Computed values

At the DFT (LDA) level, a (100) slab of Mo₂AsP [#31] (thickness t = 5.0 Å) shows a work function of 4.67 eV.
At the PET-OMat-S (machine-learned potential) level, Si₆Ge₃CSn₂ [#1] shows a volume of 21.1 Å³/atom.
According to DFT (LDA), the (101) surface of Zr2Fe [I4/mcm] (6.3 Å film) has a work function of 4.08 eV.
At the DFT-r2SCAN level, a neutral C vacancy in Nb2AlC MAX phase [P63/mmc] (32-atom cell) shows a mean outward shift of the defect site's first shell of neighbours of 0.010 Å and a largest shift of a host atom of 0.021 Å.
At the HSE06@PBE level, an isolated sheet of tellurite (TeO₂) (2-layer stack) shows an ionization energy of 6.64 eV.
At the DFT-PBE level, neutral V(Ga) in Ti₂GaAl [#47] (supercell of 32 atoms) shows a density of states within about 0.4 eV of the Fermi level of 0.877 states/eV per atom.
At the DFT-r2SCAN level, a sheet of HfZrS2Te2 (remark: doubtful) shows an ionization energy of 4.74 eV.
According to DFT-PBEsol, a (110) slab of VCo₂Sn [#225] (thickness t = 8.4 Å) has a density of states within about 0.2 eV of the Fermi level of 0.887 states/eV per atom, a spin polarisation near the Fermi level of 3.40 % and a largest spin moment on one atom of 0.850 μB.
At the DFT-PBEsol level, a (112̄0) slab of Hg [#191] (thickness t = 8.4 Å) (remark: doubtful) shows a density of states within about 0.2 eV of the Fermi level of 0.143 states/eV per atom.
According to DFT-HSE06, an isolated sheet of 4H-GaSe (1-layer slab) has an electron affinity of 3.39 eV. In experiments on GaSe (phase not stated), the electron affinity is 3.35 eV.
According to rev-vdW-DF2, O1-NiO2 [P-3m1] has a lattice constant a of 2.812 Å, a lattice constant c of 4.312 Å, a density of 5.101 g/cm³, a mean distance to the nearest neighbour of 1.877 Å and a mean distance from Ni to its 6 nearest neighbours of 1.877 Å.
At the MACE-MPA-0 (machine-learned potential) level, neutral Laᵢ in LaB₆ [#221] (boron-rich, 28 atoms/cell) shows a formation energy of 12.97 eV.
According to DFT-PBE, the (111) surface of NiSi2 [Fm-3m] (18.7 Å film) (remark: doubtful: it includes the strain energy of another functional's geometry) has a surface energy of 1.01 J/m2.
According to DFT (LDA), neutral V(Ge) (site 1 of 5) in SnGe₅N₈ [#6] (28-atom simulation cell, with respect to the elemental phases) (remark: doubtful: it includes the strain energy of another functional's geometry) has a formation energy of 9.60 eV.
According to DFT-PBEsol, a (110) slab of CoPt₃Ni₂ [#123] (thickness t = 7.5 Å) has a work function of 5.33 eV.
According to DFT-PBEsol, Li₂HfF₆ [#162] has a volume of 10.9 Å³/atom. Experimentally, it has a volume of 11.06 Å³/atom (293 K, diffraction).
According to DFT-PBE, the (11-20) surface of TiCrC2 [R-3m] (5.9 Å film) (remark: doubtful) has a density of states within about 0.2 eV of the Fermi level of 0.577 states/eV per atom.
At the PW91 level, Zr₃WCoRuSi₃ [#6] shows a density of states within about 0.4 eV of the Fermi level of 0.505 states/eV per atom and an energy of mixing from Zr3WRu2Si3 and Zr3WCo2Si3 in the Amm2 structure of -0.419 meV/atom.
According to DFT-PBE, a (001) slab of TiMo₂Si₆ [#21] (thickness t = 19.5 Å) has a theoretical band gap of 0.00 eV.
At the DFT-PBEsol level, Na₂CuF₄ [#14] shows a shortest distance between two atoms of 1.902 Å.
At the r2SCAN+rVV10 level, an isolated sheet of NbWS₂Se₂ [#6] (2-layer stack) shows a density of states within about 0.2 eV of the Fermi level of 0.382 states/eV per atom.
According to DFT-PBE, Mn(Ni) in Ni (1 of 27 replaced) has a lattice constant a of 3.526 Å, a mean distance from the doped site to its 12 nearest neighbours of 2.495 Å and a change in volume per atom of 0.660 %.
At the DFT-PBEsol level, AlAs shows a static dielectric constant of 11.6. In experiments on it, the static permittivity is 10.1 (zincblende, 298 K).
At the revPBE+D3(BJ) level, a (110) slab of beta-brass (CuZn) (thickness t = 10.5 Å) (remark: doubtful: it includes the strain energy of another functional's geometry) shows a surface energy of 2.20 J/m2.